Compound  Space group  System  Theory  Remark  Result  observed
Ni<sub>9</sub>Rh<sub>2</sub>O<sub>12</sub>  C2/m, No. 12  -  r²SCAN+U  -  net magnetic moment 0.00 μB per atom  -
Sr<sub>6</sub>Mg<sub>2</sub>Sb<sub>2</sub>Te<sub>5</sub>  P-3m1, No. 164  (01-14) surface plane  r²SCAN+rVV10  perhaps lowered by a distortion  surface energy 0.70 J/m²  -
HfZr<sub>2</sub>N<sub>4</sub>  Cmcm, No. 63  -  r2SCAN meta-GGA  -  volume 12.2 Å³ per atom  -
Ca<sub>7</sub>GdF<sub>16</sub>  P-6m2, No. 187  -  r2SCAN meta-GGA  the magnetic order is undecided  net magnetic moment 0.28 μB per atom  -
Nb<sub>3</sub>V  Fm-3m, No. 225  -  r²SCAN+rVV10  -  net magnetic moment 0.00 μB per atom  -
MoO(AsO<sub>4</sub>)  Cc, No. 9  -  r²SCAN+U  -  volume 14.1 Å³ per atom  -
AcGaO<sub>3</sub>  R-3c, No. 167  -  r²SCAN+U  -  density 9.30 g/cm³; energy above competing phases -46 meV/atom  -
magnesium fluoride (MgF<sub>2</sub>)  P2/m, No. 10  -  r²SCAN+rVV10  -  volume 11.1 Å³ per atom  MgF2 (P42/mnm): volume = 10.73 Å³/atom (diffraction)
Sc<sub>2</sub>TaAgC<sub>2</sub>  P6<sub>3</sub>/mmc, No. 194  -  r2SCAN meta-GGA  -  formation energy -0.65 eV per atom  -
AlBe2AgTe4  I-42m  -  r²SCAN+rVV10  -  density 5.26 g/cm³; energy above competing phases 42 meV/atom; cohesive energy 3.48 eV/atom  -
Cu2ZnGeTe4  I-4  -  HSE06 hybrid DFT  -  calculated least direct gap 0.76 eV; calculated band gap with spin-orbit coupling 0.33 eV  -
beta-beryllium nitride  -  -  r²SCAN+rVV10  -  bulk modulus 224 GPa  -
GaSn<sub>2</sub>Br<sub>5</sub>  Cmcm, No. 63  -  r2SCAN meta-GGA  -  net magnetic moment 0.00 μB per atom  -
Lu<sub>7</sub>RhGe<sub>4</sub>O<sub>20</sub>  P1, No. 1  -  r2SCAN meta-GGA  -  density 7.69 g/cm³; energy above competing phases 57 meV/atom; cohesive energy 6.25 eV/atom  -
barium zincate (BaZnO<sub>2</sub>)  Pnma, No. 62  -  r2SCAN meta-GGA  -  calculated band gap 2.73 eV  -
CaAl2SiO4(OH)4  I41/a  -  DD-r²SCANH  -  excess of the least direct gap over the band gap by DD-r2SCANH 0.04 eV  -